Computed values

| formula | symmetry | case | functional | calculated energy band gap [eV] | measured |
|---|---|---|---|---|---|
| C38-type manganese aluminum germanide | - | -3% uniaxial deformation along [001] | DFT-PBEsol | 0.00 | unstrained MnAlGe (P4/nmm): band gap = 0 eV (metallic, no gap) |
| rhombohedral Zr₃SiO₈ | R3̄m, No. 166 | - | GW (G₀W₀@PBE) | 4.12 | - |
| tetragonal Cd₂Zr | I4/mmm, No. 139 | biaxial ε_∥ = +1.5%, (001) plane | DFT (LDA) | 0.00 | - |
| trigonal PbCa₂Br₆ | P3̄m1, No. 164 | - | DFT-HSE06 | 4.07 | - |
| orthorhombic TiHf₂Se₆ | Immm, No. 71 | - | DFT-PBE | 0.00 | - |
| Ni3Zn3Ge2 | Pmm2 | - | r2SCAN+rVV10 | 0.00 | - |
| Pb3SSe2 | Immm | - | DFT-r2SCAN | 0.67 | - |
| Fe9CoPd2 | P4/mmm | +1.5% biaxial strain in the (001) plane | AM05 | 0.00 | - |
| trigonal Al₂In₃BN₆ | P31m, No. 157 | +0.5% uniaxial deformation along [0001] | PBE0@PBE | 2.43 | - |
| Co3S4 | Fd-3m | -1.5% biaxial strain in the (110) plane | DFT-PBE | 0.00 | - |
| cubic strontium selenide (SrSe) | Fm3̄m, No. 225 | in the SrS lattice | DFT-r2SCAN | 2.38 | unstrained SrSe (Fm-3m): band gap = 3.81 eV (single crystal, optical spectra) |
| rhombohedral TaLi₂SbO₆ | R3̄, No. 148 | - | HSE06@PBE | 4.73 | - |